Simulation summary

With PBE+D3(BJ), we obtain for ordered AlTe0.25S0.25Se0.5 (space group #156) a formation energy per atom of -0.6 eV atom⁻¹.
Calculations on the (010) surface of CoFe (space group Cmmm) (15.9 Å film) with PBEsol yield a WF of 5.1 eV.
With PW91, we obtain for the (110) facet of zinc-blende cadmium telluride (14.0 Å thick film) an ionisation energy of 5.3 eV. As measured, it has an ionisation energy of 5.8 eV ((110) face).
Calculations on the (11-20) facet of MgS2 (space group #166) (5.9 Å thick film) with r²SCAN yield an ionisation energy of 5.0 eV.
Calculations on an atomically thin sheet of rhombohedral boron nitride (4 ML) with r2SCAN+rVV10 yield a cleavage energy of 0.4 J/m².
Calculations on a neutral Ge vacancy (site 1 of 9) in ordered Ge0.75Si0.25 (space group #8) (36-atom supercell, Si-rich conditions) with MACE-MPA-0 (machine-learned potential) yield a ΔEf of 1.9 eV.
Calculations on Mg2Zn3O5 (space group C2/m) with rigid-ion Morse (force field) yield a volume of 9 Å3/atom.
Calculations on the (001) surface of α-cristobalite-like CO2 (space group P41212) (7.1 Å film) with BLYP yield an electron affinity of 3.7 eV.